First-principles data

## tetragonal SiSrZn₃ (I4mm)
LAK results
remark: doubtful
density of states within about 0.2 eV of the Fermi level: 0.280 states/eV per atom

## rhombohedral BePb₃STe₃ (R3m)
DFT (LDA) results
calculated smallest direct gap: 0.793 eV

## monoclinic In₂Na₂Se₃Te (C2)
DFT (r2SCAN) results
volume: 32.1 Å³/atom

## PtGe4S2Se3 (R3m)
hybrid DFT (HSE06) results
calculated band gap: 0.00 eV

## orthorhombic LuPt (Cmcm)
DFT (r2SCAN) results
volume: 20.8 Å³/atom

## hexagonal ReSiTi (P6̄2m)
DFT (PBEsol) results
energy of formation: -0.78 eV/atom

## trigonal BiCdCl₆Cs (P312), same cell size and shape as TlCdBiCl₆
DFT (r2SCAN) results
calculated band gap: 4.32 eV

## InGaPAs (R3m)
hybrid DFT (HSE06) results
lowest optical phonon at the zone centre (negative if imaginary): 45.11 cm⁻¹

## tetragonal HfSn₂Ta₅ (P4̄m2)
mBEEF results
density of states within about 0.4 eV of the Fermi level: 1.065 states/eV per atom
energy of mixing from Hf3Sn and Ta3Sn in the Pm-3n structure: 31.29 meV/atom

## tetragonal Pb₂ScNbO₆ (lead scandium niobate) (P4/mmm)
DFT (r2SCAN) results
density: 7.982 g/cm³
mean distance to the nearest neighbour: 2.145 Å
lattice constant a: 4.062 Å
lattice constant c: 8.171 Å
mean distance from the Sc site to its 6 nearest neighbours: 2.066 Å

## Nb10FeCo (I4/mmm)
PBEsol+DMFT results
calculated band gap: 0.00 eV

## monoclinic Br₄Li₂Pb (C2/m)
DFT (PBEsol) results
lowest optical phonon at the zone centre (negative if imaginary): 21.69 cm⁻¹
mean electronic relative permittivity: 3.895
long-wavelength refractive index (mean over directions): 1.974

## orthorhombic CuIn₂LiSe₂Te₂ (Fmm2)
PBE0-1/3 results
shear modulus (Hill average): 18.79 GPa
Young's modulus (Hill average): 49.00 GPa
highest zone-centre vibration of the computed cell: 343.2 cm⁻¹
energy of mixing from LiCuIn2Te4 and LiCuIn2Se4 in the I-42m structure: 16.02 meV/atom
Poisson's ratio (Hill average): 0.304
longitudinal speed of sound in a polycrystal: 3.562 km/s

## tetragonal AuBiCu₂Se₄ (I4̄2m)
DFT (r2SCAN) results
density of states within about 0.4 eV of the Fermi level: 0.593 states/eV per atom
highest zone-centre vibration of the computed cell: 192.1 cm⁻¹

## cubic Fe₂Pt (Fd3̄m)
hybrid DFT (HSE06) results
net moment: 2.07 μB/atom

## tetragonal AuCa₂Mg (P4/mmm)
optPBE-vdW results
volume: 26.6 Å³/atom

## tetragonal AlN (aluminum nitride) (P4₂/mnm)
PBEsol on HSE06 bands + SOC results
hole mobility at 300 K (in the basal plane): 87.18 cm²/(V s)
hole mobility at 300 K (along c): 34.90 cm²/(V s)
hole mobility at 300 K (along the stress): 87.18 cm²/(V s)
hole mobility at 300 K (across the stress, on average): 61.04 cm²/(V s)
measured: AlN (P63mc): hole mobility = 14 cm²/(V s) (298 K); AlN (wurtzite, P63mc): hole mobility = 14 cm²/(V s) (highest value)

## trigonal Ga₅N₈Sc₃ (P3m1)
DD-RSH-CAM results
calculated band gap: 3.74 eV

## tetragonal MoPtZn (P4mm)
PET-OMAD-S (machine-learned potential) results
shear modulus (Hill average): 86.69 GPa
Young's modulus (Hill average): 225.4 GPa
elastic constant C11: 381.1 GPa
elastic constant C12: 100.6 GPa
elastic constant C13: 140.3 GPa
elastic constant C33: 214.7 GPa

## tetragonal MgS (magnesium sulfide) (P4₂/mnm), same cell size and shape as MgSe
hybrid DFT (HSE06) results
calculated smallest direct gap: 3.842 eV

## BiSbSTe2 (P2/m)
r²SCAN+D3(BJ) results
density: 6.651 g/cm³
mean distance to the nearest neighbour: 2.951 Å
lattice constant a: 7.294 Å
lattice constant b: 4.201 Å
lattice constant c: 10.36 Å
β of the conventional cell: 103.6 °

## trigonal lithium niobate, +1% (0001) biaxial strain
hybrid DFT (HSE06) results
calculated band gap: 5.01 eV
measured: unstrained LiNbO3 (R3c): optical gap = 3.78 eV (single crystal, indirect, non-reduced crystal, optical absorption)

## hexagonal InPt₅ (P6̄2m), +0.8% (0001) biaxial strain
DFT (r2SCAN) results
density of states within about 0.2 eV of the Fermi level: 1.021 states/eV per atom
energy relative to the unstrained cell: 1.511 meV/atom
mean in-plane stress, positive in tension: 1.914 GPa

## MgZnO2 (Pmmn), +2% biaxial strain in the (100) plane
MN12-SX results
calculated band gap: 4.17 eV
measured: MgZnO2 (alloy, P63mc): band gap = 4.5 eV (film)